Computed values

With HSE06, we obtain for AgCuSn2 (P4/mmm) a C44 of -7.41 GPa.
With PET-MAD-S 1.6 (machine-learned potential), we obtain for ZrSi2C3 (Imm2) a modulus of rigidity (Hill average) of 69.04 GPa, a Young's modulus (Voigt–Reuss–Hill average) of 183.9 GPa, a Poisson's ratio (Voigt–Reuss–Hill average) of 0.331, a speed of sound (longitudinal, polycrystalline) of 8.070 km s⁻¹, a polycrystalline shear wave velocity of 4.052 km s⁻¹ and a Debye temperature from elastic wave velocities of 589.8 K.
With HSE06, we obtain for YScGa2N4 (P4mm) a calculated density of 5.973 g/cm³, an average nearest-neighbor distance ⟨dNN⟩ of 2.020 Å, an a of 3.272 Å, a c-axis lattice parameter of 8.554 Å and an average of the 6 shortest interatomic distances from the Ga site of 2.212 Å.
When HfO2 (P21/c) at ambient pressure is measured, the volume is 11.53 Å³/atom (diffraction). With HSE06, we obtain for monoclinic hafnium(IV) oxide (P21/c) (pressurized to 6 GPa) a volume of 11.0 Å^3/atom.
Calculations on ZrAl2Mn3 (P4/mmm) with r2SCAN+rVV10 yield an E_f of -0.24 eV per atom.
Calculations on Ba2Bi2O5 (P4/mmm) with TM yield a calculated bandgap energy of 0.00 eV.
Calculations on HfTi2Fe (Immm) with AM05 yield a near-Fermi-level density of states (DOS, window half-width ≈ 0.2 eV) of 1.067 states/eV per atom and a ⟨vF⟩ of 2.298 10⁵ m/s.
Calculations on B2NP (Pmn21) with PBEsol (remark: without LO-TO splitting) yield a highest Γ-point phonon frequency of 996 cm-1.
With PBEsol, we obtain for BaMgAl3 (I-4m2) an in-plane ρλ product of 19.06 10⁻¹⁶ Ω m², an out-of-plane (c-axis) ρλ product of 30.04 10⁻¹⁶ Ω m², a Poisson's ratio (Voigt–Reuss–Hill average) of 0.204, a speed of sound (longitudinal, polycrystalline) of 5.401 km s⁻¹, a polycrystalline shear wave velocity of 3.292 km s⁻¹ and a Debye temperature from elastic wave velocities of 373.0 K.
Calculations on SrZnC2O6 (R-3) (+1.5% biaxial strain parallel to (10-10), zero out-of-plane strain) with PBEsol yield a lowest zone-center optical phonon frequency (negative if imaginary) of 90.35 cm-1, a mean clamped-ion dielectric constant of 3.027 and a long-wavelength refractive index n∞ averaged over polarisation directions of 1.740.
With HSE12s, we obtain for NbRuAs (F-43m) a calculated bandgap energy of 1.11 eV.
Calculations on In4P3As (P3m1) (ε_[0001] = +2.4%, uniaxial) with PBEsol yield a total energy per atom referenced to zero strain of 5.000 meV per atom and an applied uniaxial stress (σ > 0 for tension) of 2.568 GPa.
With BLYP+U, we obtain for Lu2PdAg (P4/mmm) a near-Fermi-level density of states (DOS, window half-width ≈ 0.2 eV) of 0.702 states/eV per atom.
In the lab, MoS2 (R3m) shows a volume of 17.61 Å³/atom (diffraction). Calculations on rhombohedral moly disulfide with r2SCAN+D3(BJ) yield a volume of 17.8 Å^3/atom.
With PET-OMAD-S (machine-learned potential), we obtain for RbK3Se2 (P-4m2) a bulk elastic modulus of 17 GPa.
Calculations on MgZn3O4 (P-43m) with PBEsol yield a lowest zone-center optical phonon frequency (negative if imaginary) of 129.2 cm-1.
Calculations on Sr3As2 (tristrontium diarsenide) (P-3m1) with LDA yield a directionally averaged hole effective mass (harmonic mean) of 0.243 m0, a modulus of rigidity (Hill average) of 19.93 GPa, a Young's modulus (Voigt–Reuss–Hill average) of 51.46 GPa, a C11 of 73.81 GPa, a C12 of 34.61 GPa and a C13 of 30.95 GPa.
Calculations on VInBiF6 (P3) with N12-SX yield a largest local magnetic moment (spin contribution) of 2.682 μB.
With r2SCAN, we obtain for Ta4ZrNbW2Co4 (Amm2) (biaxially strained by -0.75% in the (001) plane) a volume of 15.1 Å^3/atom.
With r2SCAN, we obtain for In4SiO8 (C2/m) a calculated bandgap energy of 1.76 eV.
Calculations on FePt2Ni (P4/mmm) (biaxially strained by +0.5% in the (001) plane) with EAM (force field) (remark: without LO-TO splitting) yield a highest Γ-point phonon frequency of 240 cm-1.
Calculations on RbK3N4F2 (Cm) with r2SCAN yield an a of 14.19 Å, a cell parameter along the b axis of 3.835 Å, a c-axis lattice parameter of 7.055 Å, a calculated density of 2.577 g/cm³, an average nearest-neighbor distance ⟨dNN⟩ of 2.077 Å and a conventional-cell β of 94.91 °.
With LDA, we obtain for MgIn2Se4 (magnesium indium selenide) (I-42m) (remark: without LO-TO splitting) a highest Γ-point phonon frequency of 292 cm-1.
With r2SCAN+D3(BJ), we obtain for BaPtGa3 (I4mm) an E_f of -0.71 eV per atom.